DFT results

ScCo2 (Fd-3m); DFT-PBE; lattice constant a: 6.894 Å [experiment: a = 6.928 Å (MgCu2 type)]
YAG (Y3Al5O12) (Ia-3d); r²SCAN+rVV10; volume: 10.8 Å³ per atom [experiment: volume 10.83 Å³/atom (diffraction)]
T′-neodymium cuprate (I4/mmm, no. 139); rVV10 (remark: 4f levels left out); calculated band gap: 0.00 eV
orthorhombic antimony trisulfide; r²SCAN+D3, Reuss's bound, as under hydrostatic pressure; bulk modulus: 25 GPa [experiment: bulk modulus 27.2 GPa (300 K, synchrotron powder XRD)]